Calculated properties

1. CaSiN₂ in P6̄m2: GGA-PBEsol average DOS within approximately ±0.2 eV of the Fermi level 0.782 states/eV per atom, ⟨v_F⟩ 3.076 10⁵ m/s
2. Zn₂SbBr in R3m: PBEsol+D3(BJ) average DOS within approximately ±0.2 eV of the Fermi level 0.144 states/eV per atom
3. NiCu₅Al₂ in R3̄m: LDA average DOS within approximately ±0.2 eV of the Fermi level 0.315 states/eV per atom
4. β-Zr in Im-3m, at 0.5 GPa: GGA-PBE average DOS within approximately ±0.2 eV of the Fermi level 1.806 states/eV per atom, ⟨v_F⟩ 4.032 10⁵ m/s
5. RuCoSi₄ in P4/mmm: GGA-PBE average DOS within approximately ±0.2 eV of the Fermi level 0.446 states/eV per atom
6. W2GeSi in P-6m2: r²SCAN average DOS within approximately ±0.2 eV of the Fermi level 0.302 states/eV per atom, ⟨v_F⟩ 4.798 10⁵ m/s, modulus of rigidity (Hill average) 117.7 GPa, VRH-averaged elastic modulus E 299.9 GPa, elastic stiffness c11 295.8 GPa, elastic stiffness c12 136.9 GPa
7. MnNiP in P6̄2m: rev-vdW-DF2 average DOS within approximately ±0.2 eV of the Fermi level 0.638 states/eV per atom, DOS spin polarization near E_F -60.41 %, maximum site-projected spin moment 2.335 μB
8. diamond-cubic Ge in Fd-3m: GGA-PBE average DOS within approximately ±0.2 eV of the Fermi level 0.027 states/eV per atom, modulus of rigidity (Hill average) 41.46 GPa, VRH-averaged elastic modulus E 98.93 GPa, elastic stiffness c11 94.84 GPa, elastic stiffness c12 33.17 GPa, elastic stiffness c44 50.55 GPa; vs lab value: shear modulus 54.6 GPa, Young's modulus 138 GPa, C11 128.9 GPa (single crystal, 300 K), C12 48 GPa (diamond), C44 68.3 GPa (diamond, 298 K, ultrasound)
9. γ′-TiCo₃: GGA-PBEsol (remark: doubtful) average DOS within approximately ±0.2 eV of the Fermi level 1.284 states/eV per atom, DOS spin polarization near E_F -47.67 %
10. WC-type MoN: GGA-PBE average DOS within approximately ±0.2 eV of the Fermi level 0.558 states/eV per atom, ⟨v_F⟩ 6.152 10⁵ m/s, modulus of rigidity (Hill average) 170.1 GPa, VRH-averaged elastic modulus E 438.9 GPa, elastic stiffness c11 604.8 GPa, elastic stiffness c12 174.3 GPa; vs lab value: MoN (P63mc): shear modulus 190 GPa (ultrasonic sound velocities)
11. PtSeS in P3̄m1: vdW-DF-C09 (remark: doubtful) average DOS within approximately ±0.2 eV of the Fermi level 0.168 states/eV per atom
12. NbOS in Pmn2₁: vdW-DF average DOS within approximately ±0.2 eV of the Fermi level 0.487 states/eV per atom
13. ScSn₃Si₄ in Pm3̄m, at the lattice parameters of ScSn₃As₄: r²SCAN (remark: doubtful) average DOS within approximately ±0.2 eV of the Fermi level 0.598 states/eV per atom
14. hcp Ta in P6₃/mmc: GGA-PBEsol average DOS within approximately ±0.2 eV of the Fermi level 1.229 states/eV per atom, ⟨v_F⟩ 5.185 10⁵ m/s
15. CrWN₂ in Pmm2, under uniaxial strain of +2% in the [010] direction, other dimensions fixed: PW91 average DOS within approximately ±0.2 eV of the Fermi level 0.654 states/eV per atom, ⟨v_F⟩ 3.271 10⁵ m/s
16. Co₂PtNiSi₄ in Pm, -1.5% (001) biaxial strain: GGA-PBE average DOS within approximately ±0.2 eV of the Fermi level 0.311 states/eV per atom, strain energy 5.860 meV/atom, average in-plane normal stress (+ tensile, − compressive) -5.012 GPa
17. LaRu₂Ge₂ in I4/mmm: GGA-PBEsol average DOS within approximately ±0.2 eV of the Fermi level 0.466 states/eV per atom
18. Au₂Ge₂S₅ in P3̄m1: r²SCAN (remark: doubtful) average DOS within approximately ±0.2 eV of the Fermi level 0.506 states/eV per atom
19. HfVN₂ in Imm2, at the lattice parameters of NbVN₂: revPBE average DOS within approximately ±0.2 eV of the Fermi level 0.440 states/eV per atom, ⟨v_F⟩ 2.174 10⁵ m/s, DOS spin polarization near E_F -21.83 %, maximum site-projected spin moment 0.494 μB
20. Pt₇Au in Fm3̄m, at the lattice parameters of Pt₇Cu: GGA-PBE average DOS within approximately ±0.2 eV of the Fermi level 1.403 states/eV per atom
21. ZrAl in P4/mmm, uniaxial strain ε = -0.8% along [001]: vdW-DF-C09 average DOS within approximately ±0.2 eV of the Fermi level 0.748 states/eV per atom, ⟨v_F⟩ 4.891 10⁵ m/s, strain energy 0.353 meV/atom, axial stress under uniaxial loading (tensile positive) -0.854 GPa
22. CoCu in C2/m: LAK average DOS within approximately ±0.2 eV of the Fermi level 0.560 states/eV per atom, ⟨v_F⟩ 4.147 10⁵ m/s, DOS spin polarization near E_F -51.70 %, maximum site-projected spin moment 1.909 μB
23. AgSnF₆ in P1̄, -1.5% (001) biaxial strain: LDA average DOS within approximately ±0.2 eV of the Fermi level 0.621 states/eV per atom, strain energy 1.365 meV/atom, average in-plane normal stress (+ tensile, − compressive) -0.633 GPa
24. La₂PtAlPb₂ in Imm2: GGA-PBE average DOS within approximately ±0.2 eV of the Fermi level 0.666 states/eV per atom